FeCoPtNi (Pmmm, no. 47)
functional: WC
magnetization M: 1.38 μ_B/atom
experimental value: FeCoPtNi (alloy, Fm-3m): saturation moment per atom = 1.452 μB (50 K, isothermal magnetization)

IrPt2NiSi4 (Pm)
functional: WC
density of states within about 0.2 eV of the Fermi energy: 0.246 states/eV per atom

TiBiSc2O6 (R3, no. 146)
functional: PBEsol
cell volume per atom: 12.3 Å³ per atom

CoCu2Al (P3m1, no. 156), under 10 GPa
functional: RPBE
density of states within about 0.2 eV of the Fermi energy: 0.693 states/eV per atom
⟨vF⟩: 3.208 10⁵ m/s
DOS spin polarization near EF: -34.42 %
maximum local spin moment: 0.885 μ_B

TiCo (R-3m, no. 166)
functional: LAK
remark: doubtful: it includes the strain energy of another functional's geometry
energy relative to the P-6m2 phase: -96.89 meV per atom

FeAl6 (Cmcm, no. 63)
functional: PBEsol
unit cell dimension a: 7.376 Å
b-axis lattice constant: 6.425 Å
c lattice constant: 8.717 Å
D_calc: 3.501 g/cm^3
average nearest-neighbor distance ⟨dNN⟩: 2.478 Å
experimental value: a = 7.437 Å (diffraction, on the paper's own axes), density = 3.45 g/cm³ (orthorhombic)

CuZr (Pm-3m, no. 221)
functional: r2SCAN
ΔHf: -0.10 eV/atom

ordered Mn2Ga0.5Al0.5P2 (C2/m, no. 12)
functional: WC
density of states within about 0.2 eV of the Fermi energy: 0.864 states/eV per atom
DOS spin polarization near EF: -31.52 %
maximum local spin moment: 0.474 μ_B

2H-InAs, +2.4% (11-20) biaxial strain
functional: r²SCAN+D3(BJ)
cell volume per atom: 28.8 Å³ per atom
experimental value: unstrained InAs (F-43m): volume = 27.79 Å³/atom (diffraction)

Nb6InPb (Pm-3, no. 200), +1.5% (001) biaxial strain
functional: PET-OMAD-S (machine-learned potential)
energy relative to the unstrained structure: 5.584 meV per atom
average of the two in-plane principal stresses (tension taken as positive): 3.155 GPa

cubic perovskite KMgF3
functional: r2SCAN
static dielectric constant κ: 6.2
experimental value: static permittivity = 5.39 (single crystal, infrared reflectivity at room temperature)

WSSe, nanosheet
functional: r2SCAN
remark: doubtful
electron affinity (EA): 3.49 eV

CoCu (C2/m, no. 12), uniaxial [100] strain of -0.8%
functional: PBE
unit cell dimension a: 9.014 Å
b-axis lattice constant: 2.529 Å
c lattice constant: 4.409 Å
D_calc: 8.885 g/cm^3
average nearest-neighbor distance ⟨dNN⟩: 2.435 Å
shortest Cu nearest-neighbour distance: 2.452 Å

PbSrTi2O6 (P4/mmm, no. 123), under 5 GPa
functional: PBE
remark: doubtful
CBM effective mass: 0.62 m₀

PbSi7C8 (P3m1, no. 156)
functional: B3LYP
theoretical band gap: 1.44 eV

PdMnSbBi (P3m1, no. 156), +1.5% (0001) biaxial strain
functional: PET-OMat-S (machine-learned potential)
energy relative to the unstrained structure: 2.571 meV per atom
average of the two in-plane principal stresses (tension taken as positive): 1.247 GPa

MnGa (Pm-3m, no. 221), lattice parameters set to MnNi values
functional: PBE
magnetization M: 0.00 μ_B/atom

GeSi2 (P3m1, no. 156), uniaxial [0001] strain of +2%
functional: PW91
orientationally averaged effective hole mass (harmonic average): 0.156 m₀
energy relative to the unstrained structure: 4.236 meV per atom
applied uniaxial stress (σ > 0 for tension): 3.163 GPa

PtCo3SiS2 (R-3m, no. 166), under 20 GPa
functional: PBEsol
cell volume per atom: 11.8 Å³ per atom

ordered Ta0.5Nb0.5Ru3 (P4/mmm, no. 123)
functional: PBEsol
remark: without LO-TO splitting
maximum zone-center phonon frequency (no LO-TO splitting): 211 cm⁻¹

ordered Ta0.5Nb0.5N (P-6m2, no. 187), uniaxial [0001] strain of -2%
functional: PBE
cell volume per atom: 10.8 Å³ per atom

SrAs2O6 (P-31m, no. 162)
functional: MACE-MPA-0 (machine-learned potential)
cell volume per atom: 13.0 Å³ per atom

NaLaZr2O6 (P4/mmm, no. 123)
functional: PBE
minimum optical phonon frequency ω_min at the Γ point (imaginary modes negative): -94.00 cm⁻¹

hcp Ru
functional: AM05
θD^el: 587.7 K
experimental value: Debye temperature = 600 K (hexagonal)